First-principles data

When tetragonal PdO [P42/mmc] (at 15 GPa) is calculated with HSE06, the calculated VBM–CBM gap is 1.0 eV. Experiment gives PdO (P42/mmc) at ambient pressure a band gap of 1.0 eV.

We ran HSE06@PBE on YInN₂ [P3m1] and found that its calculated VBM–CBM gap is 1.5 eV.

When Al₂GaN₃ [I4/mmm] (in the Sc₂GaN₃ lattice) is calculated with PBEsol, the calculated VBM–CBM gap is 1.1 eV. Experiment gives Al2GaN3 (alloy, P63mc) a band gap of 4.87 eV (film, optical transmittance and reflectance).

When delafossite copper gallium oxide (+3.6% axial strain in the [0001] direction) is calculated with HSEsol, the calculated VBM–CBM gap is 2.2 eV. In experiments on unstrained CuGaO2 (R-3m), the band gap is 2.55 eV (powder, optical absorption).

When zinc oxide [F-43m] (uniaxial strain ∥ [001]: +2%, transverse dimensions constant) is calculated with PBE+D3(BJ), the calculated VBM–CBM gap is 0.8 eV. Experiment gives unstrained ZnO (zinc blende, F-43m) a band gap of 3.27 eV.

We ran GW (G0W0 from PBE) on zinc-blende gallium arsenide [F-43m] (pressure: 4 GPa) and found that its calculated VBM–CBM gap is 1.5 eV. In the lab, GaAs (zincblende, F-43m) at ambient pressure shows a band gap of 1.4 eV.

We ran PBEsol on body-centered cubic niobium (uniaxial strain ∥ [110]: -3%, transverse dimensions constant) and found that its calculated VBM–CBM gap is 0.0 eV. Measurements on unstrained Nb (Im-3m) find a band gap of 0 eV (a metal, no gap).

We ran PBE on ordered In₀.₂₅Ga₀.₇₅P [P-4m2] and found that its calculated VBM–CBM gap is 1.4 eV.

We ran r2SCAN0 on rorisite (CaFCl) [P4/nmm] (pressure: 4 GPa) and found that its calculated VBM–CBM gap is 8.2 eV.

We ran LDA on rock-salt cesium iodide and found that its calculated VBM–CBM gap is 3.8 eV. When CsI (CsCl type, Pm-3m) is measured, the band gap is 6.1 eV (mostly low-temperature values).

We ran PBEsol on rock-salt rubidium bromide [Fm-3m] (pressure: 1.5 GPa) and found that its calculated VBM–CBM gap is 4.4 eV. Measurements on RbBr (rocksalt, Fm-3m) at ambient pressure find a band gap of 7.4 eV.

We ran LDA on ScAgSe₂ [P-3m1] (+1.5% (0001) biaxial strain, out-of-plane dimension fixed) and found that its calculated VBM–CBM gap is 0.5 eV.

We ran HSE06@PBE on ordered Mg₀.₇₅Cd₀.₂₅Te [Cm] and found that its calculated VBM–CBM gap is 2.6 eV. Measurements on Mg0.75Cd0.25Te (alloy, F-43m) find a band gap of 2.8 eV (film).

We ran PBEsol on MgZn3S4 [I-42m] and found that its calculated VBM–CBM gap is 2.3 eV. When Zn0.75Mg0.25S (alloy, P63mc) is measured, the band gap is 3.95 eV (film, 300 K, optical transmission).

When Ti₂RuC [P6₃/mmc] is calculated with PBE, the calculated VBM–CBM gap is 0.0 eV.

We ran GW (G0W0 from PBE) on antifluorite sodium oxide (-2% axial strain in the [001] direction) and found that its calculated VBM–CBM gap is 3.7 eV.